First-principles data

PBE predicts that rutile magnesium fluoride (at 9 GPa) has a volume of 10.5 Å³ per atom. In the lab, MgF2 (P42/mnm) at ambient pressure shows a volume of 10.87 Å³/atom (diffraction).

PBE predicts that NaTl-type LiCd (Fd-3m) has a volume of 19.0 Å³ per atom.

r²SCAN predicts that ordered WGe0.5Si0.5 (P-6m2) has a volume of 15.3 Å³ per atom.

LDA gives Ni4LuY3Sb4 (P-43m) a volume of 19.6 Å³ per atom.

PBEsol gives zinc-blende cadmium telluride (F-43m) (+1% biaxial strain in the (001) plane) a volume of 34.6 Å³ per atom. In experiments on unstrained CdTe (F-43m), the volume is 34.01 Å³/atom (diffraction).

PBE gives GaBAs2 (P-4m2) a volume of 18.6 Å³ per atom.

PBEsol predicts that SrK2C2O6 (R-3m) has a volume of 14.8 Å³ per atom.

r²SCAN gives perovskite KMgF3 (Pm-3m) a volume of 12.5 Å³ per atom. Experiment gives it a volume of 12.70 Å³/atom (diffraction).

PET-OMat-S (machine-learned potential) predicts that lithium zinc phosphide (F-43m) (at 4 GPa) has a volume of 15.0 Å³ per atom. As measured, LiZnP (F-43m) at ambient pressure has a volume of 16.08 Å³/atom (diffraction).

r²SCAN predicts that galena (lead sulfide) has a volume of 26.7 Å³ per atom. In the lab, it shows a volume of 26.06 Å³/atom (250 K, diffraction).

SevenNet-0 (machine-learned potential) predicts that bcc tungsten has a volume of 16.2 Å³ per atom. In experiments on it, the volume is 15.85 Å³/atom (diffraction).

Tersoff (force field) predicts that zincite (zinc oxide) (+0.5% biaxial strain in the (0001) plane) has a volume of 11.9 Å³ per atom. Experimentally, unstrained ZnO (P63mc) has a volume of 11.90 Å³/atom (293 K, diffraction).